First-principles data

| crystal | space group | case | expt. | method | remark | result |
|---|---|---|---|---|---|---|
| ZrCo₂ | Fd3̄m | - | volume 13.89 Å³/atom (diffraction) | AM05 | - | volume 13.1 Å3/atom |
| Al₂S₃ | Cc | lattice parameters set to Ga₂S₃ values | unstrained Al2S3 (P61): band gap 4.1 eV | DFT-PBEsol | - | calculated minimum direct band gap 2.808 eV |
| Ru2RhPt | P3m1 | -3.6% uniaxial strain along [1-100], other dimensions held | - | revTPSS | doubtful: the k-mesh, or the interpolation on it, may be too coarse | N(E) within ~0.2 eV of E_F 1.122 states/eV per atom |
| Zr₃Al₃C₅ | P6₃/mmc | at a pressure of 1.5 GPa | - | DFT (r2SCAN) | - | ΔV/V -0.712 % |
| CrTaN2 | P4/mmm | spins alternating (100) planes | - | DFT-PBE | - | volume 10.0 Å3/atom |
| sinoite (Si₂N₂O) | - | uniaxial strain ε = +2% along [001] | - | PET-OMat-S+D3(BJ) (machine-learned potential) | - | ΔE vs. the undeformed cell 4.305 meV per atom; σ_uniaxial (tensile > 0) 5.865 GPa |
| FePtNi₆ | P4/mmm | - | - | revPBE | - | N(E) within ~0.2 eV of E_F 1.180 states/eV per atom; near-E_F spin polarization -65.87 %; maximum site-projected spin moment 2.906 Bohr magnetons |
| Si₂GeO₆ | C222 | +1.5% (001) biaxial strain | - | DFT-PBEsol | - | CBM effective mass 0.53 m_e |
| TaWCr₂P₄ | Amm2 | - | - | DFT (LDA) | - | N(E) within ~0.2 eV of E_F 0.444 states/eV per atom |
| NaBi | P4/mmm | - | - | DFT (r2SCAN) | - | N(E) within ~0.2 eV of E_F 0.338 states/eV per atom; mean magnitude of the group velocity on the Fermi surface 11.39 10⁵ m/s |
| Sc2AlGaN4 | Cm | - | - | PET-OMat-S (machine-learned potential) | - | lowest optical-branch frequency at the BZ center (negative for an imaginary mode) 108.9 cm⁻¹ |
| NiSi₂ | Fm3̄m | - | - | GFN1-xTB (tight binding) | - | C11 96.61 GPa; C12 97.40 GPa; C44 18.07 GPa |
| Al₂SeS | P3̄m1 | - | - | PBE+D3(BJ) | - | E_f -0.78 eV atom⁻¹ |
| NaZnVF₆ | P4₂nm | - | - | PBE+U | - | a-axis lattice constant 4.898 Å; c 9.687 Å |
| Hg₂SSe | Amm2 | at a pressure of 1 GPa | - | DFT (r2SCAN) | - | N(E) within ~0.2 eV of E_F 0.328 states/eV per atom; mean magnitude of the group velocity on the Fermi surface 5.701 10⁵ m/s |
| AlC | P63/mmc | - | - | DFT-PBEsol | - | N(E) within ~0.2 eV of E_F 0.485 states/eV per atom; mean magnitude of the group velocity on the Fermi surface 4.867 10⁵ m/s |
| TaSi₃C₃Sn | R3m | - | - | rev-vdW-DF2 | - | volume 13.4 Å3/atom |
| TlSbPBr | R3m | - | - | DFT-PBEsol | - | a-axis lattice constant 3.972 Å; c 24.11 Å; ρ_calc 6.609 g/cm³; average nearest-neighbor distance 2.876 Å; minimum distance from Tl to its nearest neighbors 3.091 Å; d_max from Tl to its first coordination shell 3.177 Å |
| ZrRu₂N₃ | P3̄m1 | - | - | optB86b-vdW | - | calculated energy band gap 0.00 eV |
| β1-Ni₃Si | - | - | a = 3.506 Å, density 7.91 g/cm³ (X-ray) | DFT-PBEsol | - | a-axis lattice constant 3.461 Å; ρ_calc 8.175 g/cm³; average nearest-neighbor distance 2.448 Å |
| Pb₃GeSi₂N₈ | Pm | - | - | PET-MAD-S 1.6 (machine-learned potential) | without LO-TO splitting | highest-frequency Γ mode without LO–TO splitting 940 cm⁻¹ |
| Sc2Al3B3N8 | Pm | - | - | PET-OMat-S+D3(BJ) (machine-learned potential) | - | E_f -1.19 eV atom⁻¹ |
| TaV₂MoO₆ | R3 | uniaxial strain ε = +1% along [0001] | - | DFT-PBE | - | N(E) within ~0.2 eV of E_F 0.429 states/eV per atom; near-E_F spin polarization 74.91 %; maximum site-projected spin moment 1.466 Bohr magnetons; ΔE vs. the undeformed cell 0.590 meV per atom; σ_uniaxial (tensile > 0) 2.202 GPa |
| CdZnO₂ | P4̄m2 | uniaxial strain ε = -1.5% along [100] | - | revPBE+D3 | - | calculated energy band gap 0.18 eV |
| CdSrHg₂ | Fm3̄m | - | - | DFT-PBEsol | - | N(E) within ~0.2 eV of E_F 0.483 states/eV per atom; mean magnitude of the group velocity on the Fermi surface 8.664 10⁵ m/s |
| CuAu-ordered AlGaAs₂ | P4̄m2 | - | - | r²SCAN0 | - | calculated energy band gap 2.71 eV |
| TiTaSi₄ | F222 | -4.5% (001) biaxial strain | - | vdW-DF-C09 | - | N(E) within ~0.2 eV of E_F 0.309 states/eV per atom |
| In₃AlO₆ | R3 | +0.8% (0001) biaxial strain | - | DFT (LDA) | - | hole effective mass (harmonic mean over directions) 2.849 m_e |
| LaLi2AlO4 | C2/m | at 10 GPa | - | DFT-PBEsol | - | CBM effective mass 0.95 m_e |
| TiTaCoAl₅ | P4/mmm | - | - | DFT-PBE | - | lowest optical-branch frequency at the BZ center (negative for an imaginary mode) 51.26 cm⁻¹ |
| BaCaTi2O6 | P4/mmm | +1.5% biaxial strain in the (001) plane, other dimensions held | - | DFT-PBE | - | calculated minimum direct band gap 2.014 eV |
| PtCuSn₂ | Pnnm | -1.5% (001) biaxial strain | - | DFT-PBE | - | volume 19.7 Å3/atom |